DFT results

[r2SCAN meta-GGA] Sn2Ni2CuAg3 [Pm, #6], -1% uniaxial deformation along [001]: lattice parameter a = 5.188 Å, b-axis lattice constant = 4.447 Å, unit-cell parameter c = 5.517 Å, crystal density = 9.684 g/cm³, nearest-neighbor distance averaged over all atoms = 2.664 Å, minimum first-shell coordination distance d_min of Cu = 2.678 Å
[GGA-PBE] ordered NiGe0.25Si0.75 [R3, #146], (0001) in-plane biaxial strain of -1.2%: lattice parameter a = 6.357 Å, unit-cell parameter c = 8.123 Å, crystal density = 6.864 g/cm³, nearest-neighbor distance averaged over all atoms = 2.375 Å, minimum first-shell coordination distance d_min of Ge = 2.477 Å, maximum first-shell bond length around germanium = 2.481 Å
[r2SCAN meta-GGA] InCu [Imma, #74]: lattice parameter a = 2.929 Å, b-axis lattice constant = 4.390 Å, unit-cell parameter c = 11.01 Å, crystal density = 8.368 g/cm³, nearest-neighbor distance averaged over all atoms = 2.614 Å, d_min(Cu–any atom) = 2.531 Å
[GGA-PBEsol] ordered NiGe0.5Si0.5 [P21/m, #11], (001) in-plane biaxial strain of +1.2%: lattice parameter a = 5.291 Å, b-axis lattice constant = 3.411 Å, unit-cell parameter c = 5.594 Å, crystal density = 7.173 g/cm³, nearest-neighbor distance averaged over all atoms = 2.300 Å, minimum first-shell coordination distance d_min of Si = 2.274 Å
[r2SCAN meta-GGA] ThCN [C2/m, #12], (100) in-plane biaxial strain of +2%: lattice parameter a = 6.859 Å, b-axis lattice constant = 4.051 Å, unit-cell parameter c = 7.523 Å, crystal density = 8.200 g/cm³, nearest-neighbor distance averaged over all atoms = 1.996 Å, minimum first-shell coordination distance d_min of C = 1.253 Å
[GGA-PBEsol] Ti3C2Ge [P63/mmc, #194]: lattice parameter a = 3.065 Å, unit-cell parameter c = 17.71 Å, crystal density = 5.536 g/cm³, nearest-neighbor distance averaged over all atoms = 2.201 Å [lab value: a = 3.084, c = 17.8 Å (powder, energy-dispersive XRD), density 5.55 g/cm³]
[GGA-PBEsol] RbNaO [P4/nmm], at 3 GPa: lattice parameter a = 4.320 Å, unit-cell parameter c = 6.309 Å, crystal density = 3.511 g/cm³, nearest-neighbor distance averaged over all atoms = 2.305 Å, minimum first-shell coordination distance d_min of Na = 2.118 Å, maximum first-shell bond length around sodium = 2.118 Å
[PBE+U] Gd3B2O6F3 [C2/c, #15]: lattice parameter a = 12.91 Å, b-axis lattice constant = 6.264 Å, unit-cell parameter c = 8.327 Å, angle between the a and c axes of the conventional cell = 97.40 degrees [lab value: a = 12.534, b = 6.237, c = 8.36 Å (powder X-ray diffraction, on the paper's own axes)]
[GGA-PBE] ordered YTa0.5Nb0.5O4 [P2, #3], +3% uniaxial deformation along [010]: lattice parameter a = 5.114 Å, b-axis lattice constant = 5.673 Å, unit-cell parameter c = 5.300 Å, crystal density = 6.290 g/cm³, nearest-neighbor distance averaged over all atoms = 1.983 Å, minimum first-shell coordination distance d_min of Nb = 1.866 Å
[GGA-PBE] PtPdSi2 [Cc], +3% biaxial strain in the (010) plane: lattice parameter a = 7.314 Å, b-axis lattice constant = 11.82 Å, unit-cell parameter c = 5.809 Å, crystal density = 9.464 g/cm³, nearest-neighbor distance averaged over all atoms = 2.460 Å, minimum first-shell coordination distance d_min of Si = 2.441 Å
[GGA-PBEsol] Sn3As2 [Pn-3m, #224]: lattice parameter a = 6.699 Å, crystal density = 5.590 g/cm³, nearest-neighbor distance averaged over all atoms = 2.901 Å
[GGA-PBEsol] FeNi [R-3m, #166]: lattice parameter a = 2.472 Å, unit-cell parameter c = 12.21 Å, crystal density = 8.829 g/cm³, nearest-neighbor distance averaged over all atoms = 2.472 Å, minimum first-shell coordination distance d_min of Fe = 2.472 Å, maximum first-shell bond length around iron = 2.485 Å [lab value: FeNi (tetrataenite, P4/mmm): density 8.28 g/cm³]
[GGA-PBE] NaNO3 [R32]: lattice parameter a = 5.122 Å, unit-cell parameter c = 8.894 Å, crystal density = 2.095 g/cm³, nearest-neighbor distance averaged over all atoms = 1.507 Å, minimum first-shell coordination distance d_min of O = 1.268 Å, maximum first-shell bond length around oxygen = 1.268 Å [lab value: NaNO3 (soda nitre, R-3c): density 2.3 g/cm³]
[GGA-PBEsol] CsNaPb2Br6 [P4/mmm]: lattice parameter a = 5.856 Å, unit-cell parameter c = 11.72 Å, crystal density = 4.337 g/cm³, nearest-neighbor distance averaged over all atoms = 3.156 Å, minimum first-shell coordination distance d_min of Cs = 4.141 Å, maximum first-shell bond length around cesium = 4.257 Å
[PBE+U] CuCdVO4 [Cmcm]: lattice parameter a = 6.092 Å, b-axis lattice constant = 9.221 Å, unit-cell parameter c = 6.573 Å [lab value: a = 5.921, b = 9.065, c = 6.635 Å (diffraction, on the paper's own axes)]
[GGA-PBEsol] SnSi6C7 [R3m, #160]: lattice parameter a = 3.148 Å, unit-cell parameter c = 54.31 Å, crystal density = 3.968 g/cm³, nearest-neighbor distance averaged over all atoms = 1.897 Å